Calculated properties

Crystal & Space group & Case & measured & Theory & Remark & Result \\
\hline
lonsdaleite (C) & P6$_3$/mmc, no. 194 & (0001) plane strained biaxially by +2%, remaining dimensions unchanged & unstrained C (diamond, Fd-3m): highest zone-centre phonon = 1332 cm⁻¹ (single crystal, Raman) & MACE-MPA-0 (machine-learned potential) & without LO-TO splitting & top optical phonon 1205 cm⁻¹ \\
CHfMo & P3m1, no. 156 & - & - & DFT-r2SCAN & - & density of states within about 0.2 eV of the Fermi level 0.495 states/eV per atom; mean Fermi velocity 2.203 10⁵ m/s \\
NaNbO$_7$Se$_2$ & Cmcm, no. 63 & - & - & PBE+D3(BJ) & - & energy of formation -1.63 eV per atom \\
O$_2$Zr & Pca2$_1$, no. 29 & under biaxial strain of -3% in the (001) plane & unstrained O2Zr (monoclinic, P21/c): smallest direct gap = 5.3 eV (electron energy loss spectroscopy) & HSE06@PBE & - & calculated smallest direct gap 5.824 eV \\
Cl$_8$Hf$_3$Na$_2$ & R3m, no. 160 & under biaxial strain of +4.5% in the (11-20) plane & - & DFT-r2SCAN & - & mean in-plane stress, positive in tension 2.734 GPa \\
Ir$_2$NiPtSi$_4$ & Pm, no. 6 & - & - & PET-OMat-S (machine-learned potential) & - & bulk modulus 189 GPa \\
AsSe$_3$Tl$_3$ & R3m, no. 160 & - & - & DFT-r2SCAN & - & hole mass (harmonic mean over directions) 0.447 m_e \\
Fe$_2$O$_7$Tc$_2$ & I4$_1$/amd, no. 141 & - & - & PBE+U & - & volume 11.6 Å³ per atom \\